C22H8S6 (space group P-1)
functional: r2SCAN+D3(BJ)
longest distance from H to its first shell of neighbours: 1.083 Å

Co8RhIr (space group P3m1)
functional: DFT (PBEsol)
net magnetic moment: 1.4 μB per atom

BaAl2TiO6 (space group P4/mmm)
functional: PBEsol+DMFT
largest lasting moment of a d shell in the paramagnet: 0.000 μB
largest instantaneous moment of a d shell: 1.183 μB

Mg3Zn3S4Se2 (space group P3m1), +2% uniaxial strain along [1-100]
functional: hybrid DFT (HSE06)
mean transverse strain: -0.606 %

Zr4PtCu (space group I422)
functional: MACE-MPA-0 (machine-learned potential)
remark: without LO-TO splitting
highest zone-center phonon frequency: 204 cm⁻¹

Sr4Zn (space group I4/mmm), +1.2% biaxial strain in the (100) plane
functional: PET-OMAD-S (machine-learned potential)
volume: 43 Å³ per atom

1T-NbSe2
functional: rev-vdW-DF2
volume: 22 Å³ per atom
measured: NbSe2 (P-6m2): volume = 21.56 Å³/atom (diffraction)

BiSeI (space group P2_1/m)
functional: HSE06+BSE
median energy of the optical transitions: 3.446 eV

Zr3NbMg2C2 (space group P3m1)
functional: MACE-MPA-0 (machine-learned potential)
volume: 18 Å³ per atom

SrVAlS4 (space group P4/nbm)
functional: hybrid DFT (HSE06)
volume: 24 Å³ per atom

LiMnAsO (space group Pmma)
functional: DFT (r2SCAN)
net magnetic moment: 0.0 μB per atom

HoAl2 (space group Fd-3m)
functional: DFT (r2SCAN)
remark: not the ground state
net magnetic moment: 1.4 μB per atom
measured: saturation moment per atom = 3.06 μB (single crystal, 4.2 K, magnetization)

Ba3SiO5 (space group I4/mcm)
functional: hybrid DFT (HSE06)
calculated smallest direct gap: 5.091 eV

Si7C (space group Pm), +2% biaxial strain in the (100) plane
functional: DFT (PBEsol)
density of states within about 0.2 eV of the Fermi level: 0.091 states/eV per atom
energy relative to the unstrained cell: 10.14 meV/atom
mean in-plane stress, positive in tension: 4.589 GPa

AgBC4N4 (space group P-43m), -0.8% biaxial strain in the (001) plane
functional: GAM
volume: 20 Å³ per atom

MoPd7 (space group P-6m2)
functional: SevenNet-l3i5 (machine-learned potential)
formation energy: 0.0 eV per atom

C10H8N6 (space group P2_1), at 1.5 GPa
functional: HISS
mean electron effective mass: 3.35 electron masses

RhSbTe (space group Pmn2_1)
functional: DFT (r2SCAN)
density of states within about 0.2 eV of the Fermi level: 0.141 states/eV per atom

MoCr4Al (space group F-43m), +1.5% uniaxial strain along [110]
functional: DFT (PBEsol)
density of states within about 0.2 eV of the Fermi level: 0.629 states/eV per atom
energy relative to the unstrained cell: 2.464 meV/atom
uniaxial stress, positive in tension: 4.095 GPa

Nb2Co2GeSi (space group Pmc21)
functional: DFT (r2SCAN)
longest distance from Nb to its first shell of neighbours: 2.947 Å

NaSrRhF6 (space group P312), +0.8% biaxial strain in the (0001) plane
functional: hybrid DFT (HSE06)
strain normal to the (0001) plane: -1.101 %

Si2C3 (space group C2/m), +1% uniaxial strain along [100]
functional: DFT (PBEsol)
mean electron effective mass: 0.57 electron masses

MnRu5Al4 (space group P4/mmm)
functional: MACE-MPA-0 (machine-learned potential)
remark: without LO-TO splitting
highest zone-center phonon frequency: 326 cm⁻¹

Ru4Rh3Co (space group Pm), -0.8% biaxial strain in the (001) plane
functional: DFT (PBEsol)
lattice constant a: 4.593 Å
lattice constant b: 2.651 Å
lattice constant c: 8.495 Å
density: 12.39 g/cm³
mean distance to the nearest neighbour: 2.595 Å
shortest distance from Co to its first shell of neighbours: 2.569 Å

Ni2GaSnAl (space group Cm)
functional: hybrid DFT (HSE06)
density of states within about 0.4 eV of the Fermi level: 0.184 states/eV per atom

Hf3B4 (space group Immm)
functional: hybrid DFT (HSE06)
volume: 12 Å³ per atom

KNbO3 (space group P4mm), +3.6% shear strain between [110] and [001]
functional: r2SCAN0
calculated smallest direct gap: 5.478 eV

MgCdZn2O4 (space group I-4m2)
functional: sX-LDA
calculated band gap: 1.9 eV

LaHI2 (space group P63/mmc)
functional: r2SCAN-L
mean electron effective mass: 1.51 electron masses

LaCdPO (space group R-3m)
functional: DFT (PBEsol)
volume: 20 Å³ per atom

Mo3Rh (space group Pm-3n)
functional: DFT (r2SCAN)
lattice constant a: 4.960 Å
density: 10.63 g/cm³
mean distance to the nearest neighbour: 2.553 Å
shortest distance from Rh to its first shell of neighbours: 2.773 Å
longest distance from Rh to its first shell of neighbours: 2.773 Å

AlNb2Mo (space group Immm)
functional: DFT (r2SCAN)
volume: 17 Å³ per atom